La₂ScAlO₆ (P-6m2) / DFT-PBEsol (remark: doubtful: it includes the strain energy of another functional's geometry) / ΔEf -3.30 eV/atom
VNiGe (Pnma) / DFT-PBE / net spin moment 0.00 μ_B/atom
HfNbW2Si4 (Pmm2) / AM05 (remark: doubtful: it includes the strain energy of another functional's geometry) / ΔEf -0.30 eV/atom
SrCaRu₂O₆ (I-42m) / SevenNet-l3i5 (machine-learned potential) / atomic volume 12.2 Å³/atom
YNi₂B₂C (I4/mmm), -2% uniaxial strain along [001] / DFT-r2SCAN / DOS near EF (about ±0.2 eV) 0.424 states/eV per atom
Pb₂CoZnO₄ (P4/mmm) / DFT-PBEsol / ΔEf -0.89 eV/atom
RhCo (R-3m) / DFT-PBE / net spin moment 1.15 μ_B/atom
CdHgSe₂ (P3m1), -3% biaxial strain in the (11-20) plane / Stillinger-Weber (force field) / strain energy Es 14.91 meV/atom / ⟨σ∥⟩ (tension positive) -2.898 GPa
β-SnSe / rev-vdW-DF2 / maximum first-shell Se–neighbour separation r_max 3.024 angstrom
double perovskite Ba₂YTaO₆ (Fm-3m), +1% uniaxial strain along [110] / DFT-PBE / D_calc 6.869 g cm⁻³ / mean nearest-neighbour (NN) spacing 2.232 angstrom / shortest O–neighbor distance in the first coordination shell 2.008 angstrom / maximum first-shell O–neighbour separation r_max 2.254 angstrom / average strain perpendicular to the loading direction -0.271 %
SnGe (P6₃mc), -1.2% biaxial strain in the (11-20) plane / DFT (LDA) / lowest zone-centre optic mode frequency (negative when imaginary) 31.11 cm-1
TaP (P-62m) / vdW-DF-cx / ΔEf -0.35 eV/atom
beta′-AgZn (Pm-3m) / DFT-PBE / D_calc 8.908 g cm⁻³ / mean nearest-neighbour (NN) spacing 2.758 angstrom / a-axis lattice constant 3.185 angstrom / mean distance d_avg of the 8 nearest atoms from the Zn site 2.758 angstrom; vs measured: a = 3.16 Å (β', B2, medium-temperature phase)
GeSnSe₄, freestanding sheet / DFT-HSE06 / E_vac − E_CBM 5.45 eV
AgCrO2 (C2/m) / SevenNet-l3i5 (machine-learned potential) (remark: doubtful) / atomic volume 12.7 Å³/atom; vs measured: AgCrO2 (R-3m): volume = 11.90 Å³/atom (diffraction)
NiCoSi (F-43m) / MS2 / ΔEf 0.05 eV/atom
Ga5AlN6 (P31m), +1.5% biaxial strain in the (0001) plane / optB88-vdW / computed direct gap Eg,dir 1.967 eV
Sn₃Si₇ (R3m), +2% uniaxial strain along [11-20] / PET-OMAD-S (machine-learned potential) / strain energy Es 2.380 meV/atom / uniaxial stress (tension positive) 1.630 GPa
LiBS₂ (P3m1) / DFT (LDA) / reciprocal of the direction-averaged inverse hole effective mass 0.874 m0 / modulus of rigidity (Hill average) 22.24 GPa / VRH-averaged elastic modulus E 60.19 GPa / stiffness matrix element C11 122.7 GPa / stiffness matrix element C12 70.05 GPa
NbPtTe4 (P2/m) / PBE+D3(BJ) / atomic volume 25.7 Å³/atom
RuPtNi₂Al₄ (R-3m) / DFT-r2SCAN / DOS near EF (about ±0.2 eV) 0.562 states/eV per atom
L12 FePd3 (Pm-3m) / DFT-PBE / atomic volume 14.7 Å³/atom
Ga₂InBAs₄ (Pm), +2.4% biaxial strain in the (001) plane / DFT-r2SCAN / strain energy Es 12.50 meV/atom / ⟨σ∥⟩ (tension positive) 3.688 GPa
Co₃Sn₂ (R-3m), +3% biaxial strain in the (0001) plane / DFT-PBEsol / out-of-plane strain normal to (0001) -1.769 %